Calculated properties

1. antifluorite dimagnesium silicide, +1% equibiaxial strain in (111): DFT (r2SCAN) lattice constant a 6.362 Å, density 1.978 g/cm³, mean distance to the nearest neighbour 2.733 Å, shortest distance from Si to its first shell of neighbours 2.733 Å, longest distance from Si to its first shell of neighbours 2.762 Å, strain normal to the (111) plane -0.383 % [experimental value: unstrained Mg2Si (cubic C1, Fm-3m): a = 6.339 Å; unstrained Mg2Si (cubic, Fm-3m): density = 1.94 g/cm³ (298 K)]
2. Li2InGaO4 [I-4], at 3 GPa: hybrid DFT (HSE06) lattice constant a 4.477 Å, lattice constant c 9.124 Å, density 4.767 g/cm³, mean distance to the nearest neighbour 1.901 Å, shortest distance from O to its first shell of neighbours 1.848 Å, longest distance from O to its first shell of neighbours 2.041 Å
3. InSnF5 [Immm], -1.5% biaxial strain in the (001) plane: DFT (r2SCAN) lattice constant a 4.059 Å, lattice constant b 7.555 Å, lattice constant c 9.124 Å, density 3.899 g/cm³, mean distance to the nearest neighbour 2.054 Å, shortest distance from F to its first shell of neighbours 1.937 Å
4. rocksalt scandium monoantimonide [Fm-3m, no. 225]: DFT-PBEsol lattice constant a 5.810 Å, density 5.646 g/cm³, mean distance to the nearest neighbour 2.905 Å, mean distance from Sb to its 6 nearest neighbours 2.905 Å [experimental value: a = 5.85 Å (rock salt)]
5. Al₃PSb₂ [Imm2, no. 44], +3% equibiaxial strain in (001): DFT (r2SCAN) lattice constant a 4.323 Å, lattice constant b 12.98 Å, lattice constant c 5.757 Å, density 3.653 g/cm³, mean distance to the nearest neighbour 2.503 Å, shortest distance from Sb to its first shell of neighbours 2.668 Å
6. Ca₅B₃O₉F [Cm, no. 8]: DFT (r2SCAN) lattice constant a 8.122 Å, lattice constant b 16.04 Å, lattice constant c 3.534 Å, density 2.906 g/cm³, mean distance to the nearest neighbour 1.687 Å, β of the conventional cell 100.8 ° [experimental value: a = 8.129, b = 16.051, c = 3.539 Å (diffraction structure determination, on the paper's own axes)]
7. Ir2In2B [C2/m]: DFT (r2SCAN) lattice constant a 6.509 Å, lattice constant b 8.575 Å, lattice constant c 3.321 Å, density 13.01 g/cm³, mean distance to the nearest neighbour 2.402 Å, mean distance from B to its 4 nearest neighbours 2.123 Å
8. KTlS₃ [Cmc2₁, no. 36]: DFT (r2SCAN) lattice constant a 7.236 Å, lattice constant b 10.20 Å, lattice constant c 7.322 Å, density 4.174 g/cm³, mean distance to the nearest neighbour 2.515 Å, shortest distance from K to its first shell of neighbours 3.144 Å
9. CuPtF₆ [R-3, no. 148], +2% axial strain in the [0001] direction: DFT (r2SCAN) lattice constant a 4.894 Å, lattice constant c 14.03 Å, density 6.380 g/cm³, mean distance to the nearest neighbour 1.958 Å, shortest distance from Pt to its first shell of neighbours 1.953 Å, longest distance from Pt to its first shell of neighbours 1.953 Å
10. MoSbBi [I4/mmm, no. 139], +1% equibiaxial strain in (001): r2SCAN+D3(BJ) lattice constant a 3.263 Å, lattice constant c 28.47 Å, density 9.351 g/cm³, mean distance to the nearest neighbour 2.870 Å, shortest distance from Mo to its first shell of neighbours 2.661 Å, longest distance from Mo to its first shell of neighbours 3.263 Å
11. MgCd2HgSe4 [I-42m]: hybrid DFT (HSE06) lattice constant a 6.096 Å, lattice constant c 12.23 Å, density 5.593 g/cm³, mean distance to the nearest neighbour 2.612 Å, shortest distance from Cd to its first shell of neighbours 2.657 Å, longest distance from Cd to its first shell of neighbours 2.657 Å
12. Sr2GeO4 [P21/m]: DFT (r2SCAN) lattice constant a 5.731 Å, lattice constant b 5.859 Å, lattice constant c 6.950 Å, density 4.703 g/cm³, mean distance to the nearest neighbour 1.964 Å, β of the conventional cell 109.3 °
13. ordered Sc₀.₅Al₀.₅N [P4/mmm, no. 123]: DFT (r2SCAN) lattice constant a 3.049 Å, lattice constant c 4.324 Å, density 4.128 g/cm³, mean distance to the nearest neighbour 2.156 Å, shortest distance from N to its first shell of neighbours 2.156 Å, longest distance from N to its first shell of neighbours 2.162 Å
14. Sc₃GaN [Pm-3m, no. 221]: DFT (r2SCAN) lattice constant a 4.378 Å, density 4.325 g/cm³, mean distance to the nearest neighbour 2.371 Å
15. CsIrTe₂ [R-3m, no. 166], +1.5% axial strain in the [0001] direction: DFT (r2SCAN) lattice constant a 4.149 Å, lattice constant c 25.19 Å, density 7.698 g/cm³, mean distance to the nearest neighbour 2.980 Å, shortest distance from Ir to its first shell of neighbours 2.712 Å, longest distance from Ir to its first shell of neighbours 2.712 Å
16. MoN₂ (molybdenum dinitride) [P-6m2, no. 187]: DFT (r2SCAN) lattice constant a 2.910 Å, lattice constant c 3.881 Å, density 7.235 g/cm³, mean distance to the nearest neighbour 1.626 Å, shortest distance from N to its first shell of neighbours 1.395 Å, longest distance from N to its first shell of neighbours 1.395 Å
17. Sc₂InAl₃N₆ [Pm, no. 6]: DFT (r2SCAN) lattice constant a 5.275 Å, lattice constant b 3.046 Å, lattice constant c 7.497 Å, density 5.097 g/cm³, mean distance to the nearest neighbour 2.093 Å, β of the conventional cell 90.11 °
18. HfNbCr₄ [F-43m, no. 216]: DFT (r2SCAN) lattice constant a 6.980 Å, density 9.362 g/cm³, mean distance to the nearest neighbour 2.607 Å, shortest distance from Hf to its first shell of neighbours 2.894 Å, longest distance from Hf to its first shell of neighbours 3.023 Å
19. gamma-TaNO, -2.4% equibiaxial strain in (100): DFT (r2SCAN) lattice constant a 13.28 Å, lattice constant b 3.765 Å, lattice constant c 6.561 Å, density 8.882 g/cm³, mean distance to the nearest neighbour 1.927 Å, shortest distance from N to its first shell of neighbours 1.927 Å [experimental value: TaNO (C2/m): a = 12.931, b = 3.874, c = 6.698 Å (powder X-ray diffraction, on the paper's own axes)]
20. lithium niobate-type magnesium metatitanate, +2% axial strain in the [11-20] direction: DFT (r2SCAN) lattice constant a 5.071 Å, lattice constant c 13.68 Å, density 3.881 g/cm³, mean distance to the nearest neighbour 1.890 Å, shortest distance from Mg to its first shell of neighbours 2.047 Å, longest distance from Mg to its first shell of neighbours 2.166 Å [experimental value: MgTiO3 (LiNbO3-type, R3c): a = 5.077, c = 13.716 Å (quenched from 21 GPa and 1600 °C, measured at ambient pressure, powder X-ray diffraction); unstrained MgTiO3 (R-3): density = 3.85 g/cm³]
21. Cd₂GeSiAs₄ [I-4, no. 82], under 6 GPa pressure: hybrid DFT (HSE06) lattice constant a 5.816 Å, lattice constant c 10.79 Å, density 5.689 g/cm³, mean distance to the nearest neighbour 2.388 Å, shortest distance from Cd to its first shell of neighbours 2.578 Å, longest distance from Cd to its first shell of neighbours 2.583 Å
22. BaS3 [Aea2]: hybrid DFT (HSE06) lattice constant a 7.084 Å, lattice constant b 8.554 Å, lattice constant c 7.604 Å, density 3.366 g/cm³, mean distance to the nearest neighbour 2.327 Å [experimental value: BaS3 (P-421m): density = 3.94 g/cm³ (single crystal, X-ray density, X-ray diffraction)]
23. fluorite-type platinum dialuminide, +2.4% axial strain in the [111] direction: DFT (r2SCAN) lattice constant a 5.920 Å, density 7.979 g/cm³, mean distance to the nearest neighbour 2.556 Å, shortest distance from Al to its first shell of neighbours 2.556 Å, longest distance from Al to its first shell of neighbours 2.585 Å, mean transverse strain -0.830 % [experimental value: unstrained PtAl2 (Fm-3m): a = 5.927 Å (polycrystal, Guinier powder XRD); unstrained PtAl2 (Fm-3m): density = 7.963 g/cm³ (X-ray)]
24. CdHg₃ZnS₅ [R3m, no. 160]: DFT (r2SCAN) lattice constant a 4.094 Å, lattice constant c 50.75 Å, density 6.357 g/cm³, mean distance to the nearest neighbour 2.484 Å
25. RbLaTl2I6 [R3]: hybrid DFT (HSE06) lattice constant a 8.818 Å, lattice constant c 23.20 Å, density 4.447 g/cm³, mean distance to the nearest neighbour 3.295 Å
26. AlB₄N₅ [I-4m2, no. 119], -1.5% equibiaxial strain in (001): DFT (r2SCAN) lattice constant a 2.605 Å, lattice constant c 19.29 Å, density 3.560 g/cm³, mean distance to the nearest neighbour 1.600 Å, shortest distance from Al to its first shell of neighbours 1.802 Å, longest distance from Al to its first shell of neighbours 1.802 Å
27. Ca₂Ti₂SnSiO₁₀ [C2, no. 5], +2.25% equibiaxial strain in (010): hybrid DFT (HSE06) lattice constant a 6.939 Å, lattice constant b 8.762 Å, lattice constant c 7.407 Å, density 3.918 g/cm³, mean distance to the nearest neighbour 1.875 Å, shortest distance from Sn to its first shell of neighbours 1.919 Å
28. Ta₄CoSi [I422, no. 97]: DFT (r2SCAN) lattice constant a 6.154 Å, lattice constant c 4.973 Å, density 14.30 g/cm³, mean distance to the nearest neighbour 2.578 Å, mean distance from Si to its 10 nearest neighbours 2.597 Å
29. Ga₄NP₂As [Pm, no. 6]: DFT (r2SCAN) lattice constant a 6.097 Å, lattice constant b 3.715 Å, lattice constant c 6.459 Å, density 4.879 g/cm³, mean distance to the nearest neighbour 2.176 Å, β of the conventional cell 90.34 °
30. ε-indium(II) selenide, under 4 GPa pressure: r2SCAN+D3(BJ) lattice constant a 3.921 Å, lattice constant c 16.01 Å, density 6.038 g/cm³, mean distance to the nearest neighbour 2.605 Å, shortest distance from In to its first shell of neighbours 2.604 Å, longest distance from In to its first shell of neighbours 2.728 Å [experimental value: InSe (P-6m2) at ambient pressure: a = 4.005, c = 16.64 Å (X-ray diffraction); InSe (rhombohedral, R3m) at ambient pressure: density = 5.59 g/cm³]
31. HfIrCu [Cmcm, no. 63], -0.8% equibiaxial strain in (010): DFT (r2SCAN) lattice constant a 4.160 Å, lattice constant b 9.172 Å, lattice constant c 5.018 Å, density 15.06 g/cm³, mean distance to the nearest neighbour 2.602 Å, shortest distance from Ir to its first shell of neighbours 2.594 Å
32. Na₂AsPS₄ [P1, no. 1], +2% axial strain in the [001] direction: DFT (r2SCAN) lattice constant a 5.598 Å, lattice constant b 5.765 Å, lattice constant c 6.964 Å, density 2.468 g/cm³, mean distance to the nearest neighbour 2.312 Å, shortest distance from As to its first shell of neighbours 2.176 Å